PbGeO3 (space group R32) by MACE-MPA-0 (machine-learned potential) → bulk modulus B 126 GPa [expt.: PbGeO3 (Pm-3m): bulk modulus = 196 GPa (powder, Birch-Murnaghan fit to diamond-anvil-cell P-V data)]
GaPSe4 (space group I-4), -3.6% biaxial strain in the (001) plane by GLLB-SC → CBM effective mass 0.75 m0
Pb2SbTaO6 (space group P4/mmm) by GGA-PBE → volume per atom 14.7 Å^3/atom
YSbS<sub>3</sub>, 2D sheet by revTPSS → electron affinity 4.28 eV
hexagonal AgAu (space group P6<sub>3</sub>/mmc) by GGA-PBEsol → density of states N(E) averaged over approximately E<sub>F</sub> ± 0.2 eV 0.275 states/eV per atom
tetragonal ordered GaP<sub>0.6</sub>As<sub>0.4</sub> (space group I-4m2) by GGA-PBEsol → theoretical E<sub>g</sub>^dir 1.170 eV [expt.: GaP0.6As0.4 (alloy, F-43m): smallest direct gap = 2.16 eV (polycrystal, 1e+17 carriers per cm³, 300 K, electroreflectance)]
graphite (carbon) (space group P6<sub>3</sub>/mmc), +3% biaxial strain in the (0001) plane, other dimensions held by LDA → theoretical E<sub>g</sub> 0.00 eV [expt.: unstrained C (graphite, P63/mmc): band gap = 0.0 eV (0 K)]
body-centered cubic vanadium by GGA-PBEsol → density of states N(E) averaged over approximately E<sub>F</sub> ± 0.2 eV 1.714 states/eV per atom, mean carrier speed at the Fermi energy 4.092 10⁵ m/s, Drude plasma energy ħω_p averaged over directions 8.424 eV, orientationally averaged ρλ figure of merit 3.372 10⁻¹⁶ Ω m² [expt.: plasma energy = 5.16 eV (Drude fit by eye to infrared optical constants)]
rhombohedral Sn<sub>5</sub>Ge<sub>4</sub>Pb (space group R3m) by GFN1-xTB (tight binding) → volume per atom 30.6 Å^3/atom
tetragonal Mg<sub>2</sub>Sb (space group I4/mmm) by GGA-PBEsol → enthalpy of formation -0.29 eV/atom
monoclinic Ni<sub>3</sub>PdSiGe<sub>3</sub> (space group Pm), +3.6% uniaxial strain along [100], other dimensions held by MACE-MPA-0 (machine-learned potential) → strain-induced change in total energy 10.64 meV per atom, axial stress under uniaxial loading (tensile positive) 6.459 GPa
brookite titanium dioxide by GGA-PBE → volume per atom 11.0 Å^3/atom [expt.: volume = 10.72 Å³/atom (diffraction)]
half-Heusler BiPtDy, +2.4% biaxial strain in the (001) plane by GGA-PBEsol → volume per atom 25.3 Å^3/atom
cubic InMnNi<sub>2</sub> (space group Fm-3m) by PW91 → density of states N(E) averaged over approximately E<sub>F</sub> ± 0.2 eV 0.684 states/eV per atom, mean carrier speed at the Fermi energy 4.731 10⁵ m/s, spin polarization P close to the Fermi level -35.67 %, highest spin magnetic moment among all atomic sites 3.588 μ_B [expt.: ordered moment = 3.7 μB (for Mn, 15 K, XMCD)]
FeC2N2Te2 (space group C2/m) by LDA (remark: doubtful) → CBM effective mass 0.43 m0
CrCoNi2B4 (space group Pm), -1.5% biaxial strain in the (001) plane by GGA-PBE → lattice parameter a 3.970 Å, unit cell dimension b 2.949 Å, c 5.471 Å, D<sub>calc</sub> 7.041 g/cm3, average nearest-neighbour interatomic distance 1.950 Å, shortest bond length from Cr to its first coordination sphere 2.131 Å
AgCdVO4 (space group Pnma) by GGA-PBE → volume per atom 14.0 Å^3/atom [expt.: volume = 13.29 Å³/atom (diffraction)]
monoclinic ordered CuIn<sub>0.5</sub>Ga<sub>0.5</sub>O<sub>2</sub> (space group P2/m) by PW91 → volume per atom 12.9 Å^3/atom
MnInO3 (space group R3m) by CHGNet 0.3.0 (machine-learned potential) (remark: not the ground state) → frequency of the lowest Γ-point optical mode (negative values denote imaginary frequencies) 124.5 cm^-1
rhombohedral barium hexafluorostannate (BaSnF6) (space group R-3, No. 148), +1.5% equibiaxial strain in (0001), other strain components zero by r²SCAN → strain-induced change in total energy 1.026 meV per atom, ⟨σ<sub>∥</sub>⟩ (tension positive) 1.440 GPa
tetragonal AlRu<sub>2</sub>Ta (space group P4/mmm), -1.5% uniaxial strain along [100] by GGA-PBE → volume per atom 14.7 Å^3/atom
hexagonal titanium aluminide (TiAl) (space group P-6m2), -0.8% biaxial strain in the (11-20) plane by r²SCAN → density of states N(E) averaged over approximately E<sub>F</sub> ± 0.2 eV 1.161 states/eV per atom, mean carrier speed at the Fermi energy 3.174 10⁵ m/s, strain-induced change in total energy 0.931 meV per atom, ⟨σ<sub>∥</sub>⟩ (tension positive) -0.985 GPa
orthorhombic TaHf<sub>2</sub>GeO<sub>8</sub> (space group Pmm2), at 6 GPa by GGA-PBEsol → density of states N(E) averaged over approximately E<sub>F</sub> ± 0.4 eV 0.178 states/eV per atom
LiMnAs (space group P4/nmm) by GGA-PBEsol → volume per atom 15.5 Å^3/atom